| compound | space group | method | remark | B_0 [GPa] | expt. |
|---|---|---|---|---|---|
| In₄AuSbAs₄ | Imm2 | MACE-MPA-0 (machine-learned potential) | - | 52 | - |
| Ta₄Cu | Fmmm | PBEsol | - | 196 | - |
| Pb₅C₃Ge₂ | I4̄m2 | PET-OMat-S (machine-learned potential) | - | 56 | - |
| LaSnP₂ | P4/mmm | PBEsol | - | 73 | - |
| TaZn₂ | I4/mmm | PBEsol | - | 147 | - |
| La2YCl3 | C2/m | r2SCAN+D3(BJ) | - | 22 | - |
| K2NaVO8 | I-42m | MACE-MPA-0 (machine-learned potential) | doubtful: it relaxed to a cell whose proportions differ from the given one's by over 8% | 38 | - |
| NaBa₂AgBr₆ | R3 | PBEsol | - | 18 | - |
| Mo₆ZnSi | Pm3̄ | PET-MAD-S 1.6 (machine-learned potential) | - | 194 | - |
| HfSnSSe₃ | Cm | rVV10 | doubtful: it relaxed to a cell whose proportions differ from the given one's by over 8% | 35 | - |
| Nb₆RhPt | Pm3̄ | r2SCAN | - | 216 | - |
| rhombohedral germanium(II) selenide | - | PBEsol | - | 48 | GeSe (Pnma): bulk modulus = 37.9 GPa |
| ordered Al₀.₂₅In₀.₇₅As₀.₂₅Sb₀.₇₅ | Pmm2 | PET-OMAD-S (machine-learned potential) | - | 45 | - |
| Pd₂Cu₃In | P6̄2m | PBEsol | - | 137 | - |
| zinc-blende magnesium monosulfide | - | r2SCAN | - | 61 | MgS (Fm-3m): bulk modulus = 78.9 GPa (powder, high-pressure equation of state) |
| TiAlSe | P4/nmm | MACE-MPA-0 (machine-learned potential) | - | 88 | - |